Computed values

Al3As8Ba3Fe3Li6P (Pmmn, orthorhombic) by r2SCAN -> compression modulus 54 GPa
GaNaSn (F-43m, cubic) by r2SCAN+rVV10 -> compression modulus 38 GPa
Ru3W (P-6m2, hexagonal) by r2SCAN -> compression modulus 328 GPa
Ca5S4Te (R-3m, rhombohedral) by r2SCAN+rVV10 -> compression modulus 58 GPa
AsO5V (Cc, monoclinic) by r2SCAN -> compression modulus 14 GPa
C3Nb2Ti (P-3m1, trigonal) by r2SCAN -> compression modulus 295 GPa
As5Cr3HfTi (R3m, rhombohedral) by r2SCAN -> compression modulus 110 GPa
AlVO4 (P3121) by r2SCAN+rVV10 -> compression modulus 18 GPa
half-Heusler CuMgSb (F-43m, cubic) by PBEsol -> compression modulus 75 GPa
RaRuO3 (Pm-3m) by r2SCAN -> compression modulus 163 GPa
Hf4MnSb2 (I4/mcm, tetragonal) by r2SCAN -> compression modulus 89 GPa
Ba4O12Ta3Ti (P4/mmm, tetragonal) by PBEsol -> compression modulus 188 GPa
Al2O6W (P42/mnm, tetragonal) by r2SCAN -> compression modulus 241 GPa
Al3GaO6 (P-1, triclinic) by r2SCAN+rVV10 -> compression modulus 202 GPa
AlCr7O12 (R-3) by r2SCAN+U -> compression modulus 236 GPa
MgO6Os2 (P42/mnm, tetragonal) by r2SCAN -> compression modulus 218 GPa
CrMoN4Sc2 (P1, triclinic) by r2SCAN -> compression modulus 238 GPa
Y4MoFe7Si8 (C2) by r2SCAN -> compression modulus 128 GPa
Ge3SeTe2 (P-3m1, trigonal) by r2SCAN+rVV10 -> compression modulus 59 GPa
BeMnO2 (Pca21, orthorhombic) by r2SCAN+U -> compression modulus 163 GPa
P3N5 (P21/c) by PBEsol -> compression modulus 77 GPa; vs expt.: P3N5 (Imm2): bulk modulus 130.3 GPa (powder, high-pressure XRD)
FI3N2O2Y2Zr2 (Pmmn, orthorhombic) by r2SCAN+rVV10 -> compression modulus 46 GPa
MgPdY (P-62m, hexagonal) by r2SCAN -> compression modulus 76 GPa
sulfoapatite Ba10O24P6S by r2SCAN -> compression modulus 66 GPa
Li4Co3CrO8 (R-3m) by r2SCAN+U -> compression modulus 157 GPa
Fe5NaO8 (P4332, cubic) by r2SCAN+U -> compression modulus 179 GPa
NaLiS (P63/mmc) by r2SCAN+rVV10 -> compression modulus 36 GPa
AgAsAuIn3Te4 (C2, monoclinic) by r2SCAN+rVV10 -> compression modulus 32 GPa
Mn2Ti (Cmcm, orthorhombic) by r2SCAN -> compression modulus 52 GPa
tetragonal Ge3Nb5 by r2SCAN -> compression modulus 190 GPa
P2PdZn (Pca21, orthorhombic) by r2SCAN -> compression modulus 82 GPa
CoGe2S4 (C2) by r2SCAN -> compression modulus 35 GPa